DFT (r2SCAN) predicts that rhombohedral HfSiC2 [R3m] (uniaxial strain ε = +0.75% along [0001]) has a cell parameter a of 3.295 Å, a lattice parameter c of 67.00 Å, a theoretical density of 7.293 g/cm3, a nearest-neighbor distance averaged over all atoms of 1.986 Å, a shortest Si–neighbor distance in the first coordination shell of 1.885 Å and a distance from Si to its farthest first-shell neighbor of 1.997 Å. HSEsol gives tetragonal BaAu4Bi4 [I4/m] an atomic volume of 27.2 Å³/atom. DFT (r2SCAN) gives rhombohedral NiAg2Mn2O6 [R3] (under 4 GPa) an average electron effective mass of 1.20 m0. DFT (r2SCAN) predicts that CuO [Cmce] (+1% uniaxial strain along [100], other dimensions held) has a nearest-neighbor distance averaged over all atoms of 1.958 Å, a shortest O–neighbor distance in the first coordination shell of 1.958 Å and a distance from O to its farthest first-shell neighbor of 1.973 Å. HSE06+D3 predicts that cubic xenon [Fm-3m] has a calculated Eg of 7.38 eV. As measured, Xe (solid, Fm-3m) has a band gap of 9.27 eV. DFT (PBEsol) gives Al6As5Sb [Pm] an atomic volume of 23.9 Å³/atom. DFT (PBEsol) gives tetragonal ordered Sn0.5Ge0.5P [I-42d] a formation energy from the elements of 0.13 eV per atom. DFT (r2SCAN) gives orthorhombic zirconia [Pbcn] a theoretical density of 5.475 g/cm3, a nearest-neighbor distance averaged over all atoms of 2.047 Å, a cell parameter a of 4.999 Å, a lattice parameter b of 5.717 Å, a lattice parameter c of 5.231 Å and a ⟨dNN⟩ (Zr site, 6-fold coordination) of 2.115 Å. In experiments on ZrO2 (baddeleyite, P21/c), the density is 5.7 g/cm³ (specific gravity). TASK gives a sheet of SnInSbTe4 (remark: doubtful) an ionization potential of 5.22 eV. rVV10 gives C9H3I2NO2S [C2/c] a polycrystalline shear modulus in the Voigt-Reuss-Hill approximation of 4.96 GPa, a Young's modulus (Voigt–Reuss–Hill average) of 13.11 GPa and an isotropic Poisson ratio (VRH) of 0.323. rSCAN gives orthorhombic CFN [Imm2] (under 1 GPa) a calculated lowest direct bandgap of 6.415 eV. hybrid DFT (HSE06) predicts that MgHg2Zn2Te5 [R3m] (R3m order with 43% unlike pairs) has a calculated Eg of 1.07 eV. DFT (r2SCAN) gives rhombohedral ordered PbSe0.8Te0.2 [R3m] a formation energy from the elements of -0.51 eV per atom. DFT (PBEsol) gives tetragonal Tl2NiH4 [I4/mmm] (remark: without LO-TO splitting) a highest Γ-point phonon frequency of 1804 1/cm. r2SCAN+D3(BJ) gives 2H-niobium diselenide [P6_3/mmc] (uniaxial strain ε = -1% along [11-20]) an atomic volume of 22.2 Å³/atom. In experiments on unstrained NbSe2 (P63/mmc), the volume is 21.44 Å³/atom (diffraction). DFT (r2SCAN) predicts that monoclinic ZrPt3Ge2Si2 [Pm] has a first-shell ⟨d⟩ at the Pt site of 2.721 Å. GFN1-xTB (tight binding) predicts that cubic Pt7Pd [Fm-3m] (under biaxial strain of +2.25% in the (001) plane) has an energy relative to the unstrained structure of 1.375 meV per atom and an average in-plane stress (tensile positive) of 0.745 GPa. RS-DDH gives rhombohedral Ba2LaTaO6 [R-3] (uniaxial strain ε = -0.75% along [1-100]) (remark: doubtful: the cells may differ in a second way, such as a distortion that only some of them made, so their differences needn't come from the stated change) a calculated Eg of 5.54 eV. r2SCAN+rVV10 gives tetragonal Sc2MnPt9 [P4/mmm] a density of electronic states g(E) within roughly 0.4 eV on either side of the Fermi level of 0.679 states/eV per atom, a spin polarization around the Fermi energy of 9.31 % and a maximum atom-resolved spin moment of 4.208 μB. rVV10 gives monoclinic ordered HfSe1.25S0.75 [Pm] a polycrystalline shear modulus in the Voigt-Reuss-Hill approximation of 18.95 GPa, a Young's modulus (Voigt–Reuss–Hill average) of 48.30 GPa and an isotropic Poisson ratio (VRH) of 0.274. AM05 gives CaIn2Sb [P4/mmm] an atomic volume of 26.3 Å³/atom. DFT (r2SCAN) gives TiW2Mo4Al [R3m] (+2% uniaxial strain along [0001], other dimensions held) a nearest-neighbor distance averaged over all atoms of 2.717 Å, a shortest Mo–neighbor distance in the first coordination shell of 2.691 Å and a distance from Mo to its farthest first-shell neighbor of 3.211 Å. DFT (PBEsol) predicts that hexagonal Y6CoBiSb [P-6] (+3% (10-10) biaxial strain, out-of-plane dimension fixed) (remark: doubtful: the average over energy may be far from the value at the Fermi level itself, and can even change the other way) has a density of electronic states g(E) within roughly 0.2 eV on either side of the Fermi level of 1.321 states/eV per atom. DFT (PBEsol) gives orthorhombic Li2SnS2Se [Cmc2_1] an atomic volume of 23.2 Å³/atom. GAM predicts that orthorhombic NiVO4 [Imma] (under biaxial strain of -2.4% in the (001) plane) has a total magnetic moment per atom of 0.17 μB per atom. DFT (r2SCAN) gives monoclinic ordered Hf0.5Zr0.5O2 [Pc] an average electron effective mass of 1.95 m0. DFT (PBEsol) gives rhombohedral SrBiFeNbO6 [R3] a maximum atom-resolved spin moment of 3.476 μB. r2SCAN+rVV10 predicts that orthorhombic InBiO4 [Cmcm] has a calculated lowest direct bandgap of 0.503 eV. DFT (PBEsol) gives CoMn [P3m1] (-1.2% biaxial strain in the (10-10) plane) a lattice parameter c of 7.788 Å, a theoretical density of 9.425 g/cm3, a nearest-neighbor distance averaged over all atoms of 2.394 Å, a shortest Mn–neighbor distance in the first coordination shell of 2.383 Å, a distance from Mn to its farthest first-shell neighbor of 2.452 Å and a strain component in the direction normal to (10-10) of 0.860 %. PET-OMAD-S (machine-learned potential) predicts that trigonal La3BiSe2 [P-3m1] (under biaxial strain of +1% in the (0001) plane) has an atomic volume of 30.2 Å³/atom. hybrid DFT (HSE06) predicts that tetragonal VMnPt4Al2 [P4mm] has a calculated Eg of 0.00 eV. DFT (LDA) predicts that triclinic ordered TiS1.5Te0.25Se0.25 [P1] (in the Mo4S6TeSe lattice) has a density of electronic states g(E) within roughly 0.4 eV on either side of the Fermi level of 0.553 states/eV per atom.